Simulation summary

| compound | symmetry | case | functional | remark | result | experiment |
|---|---|---|---|---|---|---|
| wurtzite CdO | No. 186 | - | PW91 | - | volume 17.0 Å³/atom | CdO (Fm-3m): volume 12.94 Å³/atom (diffraction) |
| B2 CoFe | Pm-3m | at 1.5 GPa | SevenNet-0 (machine-learned potential) | without LO-TO splitting | top optical phonon 236 cm-1 | - |
| InGaAlN3 | P3m1 | - | AM05 | - | mean electron mass 0.14 m_e | - |
| double perovskite LiLa₂TaO₆ | - | biaxial ε∥ = +1%, (001) plane | GGA-PBEsol | doubtful | hole mass (harmonic mean over directions) 2.071 m_e | - |